formula; space group; method; result; observed
CoPt; Pmma; DFT-LDA; atomic volume 12.6 Å3/atom; CoPt (P4/mmm): volume = 13.34 Å³/atom (diffraction)
PdCoP; #129; HISS+SOC; electronic density of states near the Fermi level (within about 0.2 eV) 0.126 states/eV per atom; -
Bi3Al2Ga3Sb2; #5; GGA-PBEsol; softest optical mode frequency at q = 0 (negative if unstable) 48.89 1/cm; -
NiCu2Ba; #160; OFR2; atomic volume 20.0 Å3/atom; -
Al4BNSb4; #160; DFT-LDA; enthalpy of formation 0.04 eV per atom; -
ZnSb2; Pna21; HSE; "density ρ 5.428 g/cc; average nearest-neighbour interatomic distance 2.657 Å; lattice constant a 10.64 Å; unit-cell edge length b 5.959 Å; unit-cell edge length c 5.963 Å; avg. NN distance at the Sb site (4 neighbors) 2.740 Å"; -
CuZnZr; #187; GGA-PBEsol; "electronic density of states near the Fermi level (within about 0.2 eV) 0.587 states/eV per atom; avg. Fermi velocity v_F 4.329 10⁵ m/s; free-carrier plasma energy averaged over all directions 4.757 eV; ħω_p,c 7.027 eV; directionally averaged resistivity–mean free path product 10.99 10⁻¹⁶ Ω m²; in-plane ρλ product 23.08 10⁻¹⁶ Ω m²"; -
Li3AgTe; P63/m; r²SCAN; "density ρ 3.780 g/cc; average nearest-neighbour interatomic distance 2.626 Å; lattice constant a 7.263 Å; unit-cell edge length c 4.929 Å; avg. NN distance at the Li site (4 neighbors) 2.917 Å"; -